Simulation summary

Formula & Symmetry & System & experimental value & Theory & Remark & V/N [Å3/atom] \\
\hline
Chevrel-phase Mo$_3$Se$_4$ & - & - & volume = 21.06 Å³/atom (diffraction) & PBEsol & - & 20.6 \\
ordered Mg$_{0.5}$Zn$_{0.5}$ZrPt$_2$ & R$\bar{3}$m, no. 166 & R-3m order with 100% unlike pairs & - & r2SCAN & - & 16.9 \\
C$_9$H$_{11}$ClN$_2$O & P$\bar{1}$, no. 2 & at 0.5 GPa & C9H11ClN2O (P-1) at ambient pressure: volume = 10.41 Å³/atom (293 K, diffraction) & rVV10 & - & 9.5 \\
nitrous oxide (N$_2$O) & Pnma, no. 62 & at 8 GPa & - & rev-vdW-DF2 & - & 10.8 \\
Sb4TeSe3Br4 & P3m1 & - & - & HSE06+D3 & - & 31.4 \\
Ca2V2Ni11Pd & I4/mmm & at 6 GPa & - & PBEsol & - & 11.9 \\
ordered Hf$_{1.5}$Ti$_{0.5}$BiAs & P3m1, no. 156 & - & - & PBEsol & - & 21.2 \\
Y$_2$Cr$_2$C$_3$ & C2/m, no. 12 & - & - & PBEsol & - & 13.1 \\
CaLaY$_2$Te$_4$ & P2/m, no. 10 & +0.8% uniaxial strain along [001] & - & PBEsol & - & 29.9 \\
L12 Fe$_3$Ga & Pm$\bar{3}$m, no. 221 & +2% uniaxial strain along [110] & unstrained Fe3Ga (Pm-3m): volume = 12.67 Å³/atom (diffraction) & r2SCAN & - & 12.1 \\
TaW7 & C2/m & -0.8% uniaxial strain along [100] & - & HSE06 & - & 16.0 \\
rhombohedral perovskite potassium niobate & - & - & KNbO3 (P4mm): volume = 12.98 Å³/atom (diffraction) & mBEEF & - & 13.4 \\
KYIn$_2$Cl$_6$ & R3, no. 146 & R3 order with 60% unlike pairs & - & HSE06 & - & 34.5 \\
ordered GaSc$_{0.5}$Al$_{1.5}$N$_2$P & Cm, no. 8 & - & - & PBEsol & - & 14.3 \\
NbFe2Ni8 & C2/m & - & - & r2SCAN & doubtful & 11.4 \\
InAu$_2$Sb$_3$ & Imm2, no. 44 & - & - & PET-OMat-S (machine-learned potential) & - & 28.9 \\